Calculated properties

BePdS2 (space group P-4m2), start: r²SCAN
functional: G0W0@r²SCAN
minimum direct G0W0 band gap (r2SCAN starting point): 1.60 eV
energy difference between the lowest direct and fundamental quasiparticle gaps (G₀W₀, r²SCAN starting point): 0.00 eV

bismuth(III) phosphate (BiPO4) (space group C2), start: r²SCAN
functional: G0W0@r²SCAN
minimum direct G0W0 band gap (r2SCAN starting point): 5.91 eV
energy difference between the lowest direct and fundamental quasiparticle gaps (G₀W₀, r²SCAN starting point): 0.00 eV

cadmium germanium nitride (CdGeN2) (space group I-42d)
functional: G0W0@r²SCAN
minimum direct G0W0 band gap (r2SCAN starting point): 2.09 eV
energy difference between the lowest direct and fundamental quasiparticle gaps (G₀W₀, r²SCAN starting point): 0.00 eV

GaBr2O4(ClO2) (space group P1)
functional: G0W0@r²SCAN
minimum direct G0W0 band gap (r2SCAN starting point): 5.22 eV
energy difference between the lowest direct and fundamental quasiparticle gaps (G₀W₀, r²SCAN starting point): 0.40 eV

tetragonal double perovskite barium holmium tantalate
functional: G0W0@r²SCAN
remark: 4f levels left out
minimum direct G0W0 band gap (r2SCAN starting point): 5.64 eV
energy difference between the lowest direct and fundamental quasiparticle gaps (G₀W₀, r²SCAN starting point): 0.04 eV

Be2SiS4 (space group I-42m)
functional: G0W0@r²SCAN
minimum direct G0W0 band gap (r2SCAN starting point): 4.53 eV
energy difference between the lowest direct and fundamental quasiparticle gaps (G₀W₀, r²SCAN starting point): 0.04 eV

K2HfS2F2 (space group C2/m), start: r²SCAN
functional: G0W0@r²SCAN
minimum direct G0W0 band gap (r2SCAN starting point): 3.97 eV
energy difference between the lowest direct and fundamental quasiparticle gaps (G₀W₀, r²SCAN starting point): 0.08 eV

zinc tungstate (ZnWO4) (space group P2/c)
functional: G0W0@r²SCAN
minimum direct G0W0 band gap (r2SCAN starting point): 4.58 eV
energy difference between the lowest direct and fundamental quasiparticle gaps (G₀W₀, r²SCAN starting point): 0.00 eV

Ca2CdAs2 (space group Cmc21)
functional: G0W0@r²SCAN
minimum direct G0W0 band gap (r2SCAN starting point): 1.86 eV
energy difference between the lowest direct and fundamental quasiparticle gaps (G₀W₀, r²SCAN starting point): 0.00 eV
experiment: band gap = 1.0 eV (UV/vis absorption)

magnesium cyanamide (MgCN2) (space group R-3m), start: r²SCAN
functional: G0W0@r²SCAN
minimum direct G0W0 band gap (r2SCAN starting point): 7.25 eV
energy difference between the lowest direct and fundamental quasiparticle gaps (G₀W₀, r²SCAN starting point): 0.51 eV

beta-NaFeO2-type zinc germanium nitride
functional: G0W0@r²SCAN
minimum direct G0W0 band gap (r2SCAN starting point): 3.45 eV
energy difference between the lowest direct and fundamental quasiparticle gaps (G₀W₀, r²SCAN starting point): 0.00 eV
experiment: band gap = 3.3 eV (orthorhombic)

LaZnPO (space group R-3m)
functional: G0W0@r²SCAN
minimum direct G0W0 band gap (r2SCAN starting point): 2.10 eV
energy difference between the lowest direct and fundamental quasiparticle gaps (G₀W₀, r²SCAN starting point): 0.00 eV
experiment: LaZnPO (P4/nmm): band gap = 1.5 eV (approximate)

Na4Cr2O8·3H2O (space group Fdd2)
functional: G0W0@r²SCAN
minimum direct G0W0 band gap (r2SCAN starting point): 5.94 eV
energy difference between the lowest direct and fundamental quasiparticle gaps (G₀W₀, r²SCAN starting point): 0.01 eV

LiSrSb (space group Pnma), start: r²SCAN
functional: G0W0@r²SCAN
minimum direct G0W0 band gap (r2SCAN starting point): 1.62 eV
energy difference between the lowest direct and fundamental quasiparticle gaps (G₀W₀, r²SCAN starting point): 0.00 eV

CaAl2P2 (space group P63/mmc), start: r²SCAN
functional: G0W0@r²SCAN
minimum direct G0W0 band gap (r2SCAN starting point): 2.72 eV
energy difference between the lowest direct and fundamental quasiparticle gaps (G₀W₀, r²SCAN starting point): 1.49 eV

Ca3CrN4 (space group P-421c)
functional: G0W0@r²SCAN
minimum direct G0W0 band gap (r2SCAN starting point): 2.35 eV
energy difference between the lowest direct and fundamental quasiparticle gaps (G₀W₀, r²SCAN starting point): 0.00 eV

Y2BeN2S (space group R-3m)
functional: G0W0@r²SCAN
minimum direct G0W0 band gap (r2SCAN starting point): 4.44 eV
energy difference between the lowest direct and fundamental quasiparticle gaps (G₀W₀, r²SCAN starting point): 0.42 eV

NaTaO3 (space group R3c)
functional: G0W0@r²SCAN
minimum direct G0W0 band gap (r2SCAN starting point): 4.86 eV
energy difference between the lowest direct and fundamental quasiparticle gaps (G₀W₀, r²SCAN starting point): 0.00 eV
experiment: NaTaO3 (Pnma): optical gap = 4.0 eV (at room temperature, from the onset of optical absorption)

Y2ZnN2S (space group R-3m)
functional: G0W0@r²SCAN
minimum direct G0W0 band gap (r2SCAN starting point): 3.70 eV
energy difference between the lowest direct and fundamental quasiparticle gaps (G₀W₀, r²SCAN starting point): 0.29 eV

barium zinc fluoride (BaZnF4) (space group Cmc21)
functional: G0W0@r²SCAN
minimum direct G0W0 band gap (r2SCAN starting point): 9.00 eV
energy difference between the lowest direct and fundamental quasiparticle gaps (G₀W₀, r²SCAN starting point): 0.06 eV

CaYPS (space group P4/mmm)
functional: G0W0@r²SCAN
minimum direct G0W0 band gap (r2SCAN starting point): 0.69 eV
energy difference between the lowest direct and fundamental quasiparticle gaps (G₀W₀, r²SCAN starting point): 0.00 eV

CaSnTeO6 (space group P312)
functional: G0W0@r²SCAN
minimum direct G0W0 band gap (r2SCAN starting point): 5.70 eV
energy difference between the lowest direct and fundamental quasiparticle gaps (G₀W₀, r²SCAN starting point): 0.29 eV

HgPt4S5 (space group C2/c), start: r²SCAN
functional: G0W0@r²SCAN
minimum direct G0W0 band gap (r2SCAN starting point): 1.82 eV
energy difference between the lowest direct and fundamental quasiparticle gaps (G₀W₀, r²SCAN starting point): 0.02 eV

Na2HfSe3 (space group C2/m), start: r²SCAN
functional: G0W0@r²SCAN
minimum direct G0W0 band gap (r2SCAN starting point): 3.11 eV
energy difference between the lowest direct and fundamental quasiparticle gaps (G₀W₀, r²SCAN starting point): 0.17 eV